First-principles data

Mg₅Au [R32, rhombohedral], substitutional platinum impurity at the gold site (Pt_{Au}), 1 in 4
functional: DFT-PBEsol
lattice constant a: 5.291 Å
lattice constant c: 14.49 Å
mean distance from the doped site to its 12 nearest neighbours: 2.971 Å
change in volume per atom: -1.332 %

In2Te3 [R-3m], sheet, 1 layer
functional: LDA (VWN)+SOC
theoretical band gap: 0.00 eV
experimental value: bulk In2Te3 (F-43m): band gap = 1.0 eV (298 K)

TaWS2Se2 [Cm]
functional: DFT-r2SCAN
remark: doubtful
density of states within about 0.4 eV of the Fermi level: 0.419 states/eV per atom

MgZn₂Te₃ [P4̄m2, tetragonal], neutral zinc-site vacancy (V_{Zn}) (site 1 of 2), 24-atom cell, from the pure elements
functional: DFT (LDA)
remark: doubtful: it includes the strain energy of another functional's geometry
formation energy: 2.47 eV

TiPd₂Zn [P4/mmm, tetragonal], (110) slab, 4.6 Å film
functional: DFT-PBEsol
mean distance to the nearest neighbour: 2.564 Å
distance between the film's outermost nuclei: 2.684 Å
shortest distance between two atoms: 2.529 Å

tungstia (WO₃) [P4/nmm, tetragonal], neutral interstitial tungsten (Wᵢ), 32-atom cell
functional: DFT-PBEsol
remark: doubtful: the moment doesn't fit the electron count, so bands are partly filled on this k-mesh
net spin moment of the cell: 2.816 μB
largest spin moment on one atom: 1.899 μB

Sb2Te3 [Pnma]
functional: DFT (LDA)
hole mass (harmonic mean over directions): 1.270 m_e
experimental value: Sb2Te3 (trigonal, R-3m): hole mass = 0.34 m_e (density-of-states)

ScGaAl₂N₄ [P3m1, trigonal], substitutional magnesium impurity at the aluminum site (Mg_{Al}) (site 1 of 2), 1 in 8
functional: DFT-PBEsol
substitution energy: 3.02 eV

Fe₂CoPd [P4/mmm, tetragonal]
functional: SevenNet-0 (machine-learned potential)
formation energy: 0.02 eV/atom

Mo3CrN4 [P-3m1]
functional: DFT-PBEsol
lattice constant a: 2.810 Å
lattice constant c: 10.96 Å
density: 8.769 g/cm³
mean distance to the nearest neighbour: 2.108 Å
shortest distance between two atoms: 2.057 Å

In₄TeSe₂S [P3m1, trigonal], substitutional lead impurity at the indium site (Pb_{In}) (site 1 of 4), 1 in 16
functional: PBE+D3(BJ)
remark: doubtful: the moment doesn't fit the electron count, so bands are partly filled on this k-mesh
theoretical gap between filled and empty levels: 0.000 eV

Ti₂GaAl [P4/mmm, tetragonal], (110) slab, 8.0 Å film
functional: DFT-PBE
surface energy: 1.55 J/m2

zinc-blende SiGe [F4̄3m, cubic]
functional: rev-vdW-DF2
longitudinal speed of sound in a polycrystal: 6.242 km/s
transverse speed of sound in a polycrystal: 3.837 km/s
elastic Debye temperature: 449.7 K

ZnTiSb2 [R3m], sheet, 3 layers
functional: PBE+D3(BJ)
theoretical band gap: 0.00 eV

In2SbAs [P-4m2]
functional: revPBE
theoretical band gap: 0.00 eV
experimental value: InAs0.50Sb0.50 (alloy, zinc blende, F-43m): band gap = 0.11 eV (film, 5 K, magneto-infrared transmission)

hcp elemental ruthenium, (0001) slab, 12.9 Å film
functional: DFT-r2SCAN
work function: 5.00 eV
experimental value: work function = 5.4 eV ((0001) face)

ZrPtGe [F4̄3m, cubic], (110) slab, 8.7 Å film
functional: DFT-PBEsol
ionization potential: 3.98 eV

Ge₂SiC [P4̄m2, tetragonal], substitutional antimony impurity at the germanium site (Sb_{Ge}), 1 in 16
functional: DFT-PBEsol
substitution energy: 1.07 eV

marcasite-type osmium diphosphide, (010) slab, 14.7 Å film
functional: WC
ionization potential: 5.42 eV

Sn2S3Se [Imm2]
functional: DFT-r2SCAN
lattice constant a: 7.431 Å
lattice constant b: 7.530 Å
lattice constant c: 10.54 Å

HfTi₂NbN₄ [Pmm2, orthorhombic], neutral niobium-site vacancy (V_{Nb}), 32-atom cell, from the pure elements
functional: DFT-PBEsol
remark: doubtful: it includes the strain energy of another functional's geometry
formation energy: 1.92 eV

CdZnSiS₄ [Imma, orthorhombic]
functional: DFT-PBE
theoretical band gap: 0.57 eV

TaPtS₃Te, sheet
functional: DFT-PBE
remark: doubtful
work function: 5.07 eV

CaPd₂Si₂ [I4/mmm, tetragonal], (100) slab, 8.3 Å film
functional: PBE+D2
remark: doubtful
density of states within about 0.2 eV of the Fermi level: 0.598 states/eV per atom

CdZnAs₄ [F222, orthorhombic], substitutional tellurium impurity at the arsenic site (Te_{As}), 1 in 16
functional: SevenNet-l3i5 (machine-learned potential)
substitution energy: 0.08 eV

CdI2-type nickel ditelluride, neutral tellurium-site vacancy (V_{Te}), 27-atom cell, Te-rich
functional: DFT (LDA)
formation energy: 1.51 eV

Ag₂PdO₂ [Immm, orthorhombic], (010) slab, 6.8 Å film
functional: DFT-r2SCAN
work function: 4.95 eV

GaAl₃PAs₃ [Pm, monoclinic]
functional: PBE0
theoretical band gap: 2.84 eV

wurtzite CdO [P63mc], (10-10) surface, 9.4 Å film
functional: DFT-r2SCAN
ionization potential: 5.69 eV

GeC, sheet
functional: PBE+D3(BJ)
electron affinity: 2.74 eV

Ca₂MgCdF₈ [Pmm2, orthorhombic]
functional: DFT-HSE06
remark: doubtful: it includes the strain energy of another functional's geometry
energy of mixing from CaCdF4 and CaMgF4 in the Pmmn structure: 7.783 meV/atom

Ni2GeSi [P21/m], (010) surface, 5.1 Å film
functional: DFT-PBEsol
remark: doubtful: it includes the strain energy of another functional's geometry
surface energy: 1.78 J/m2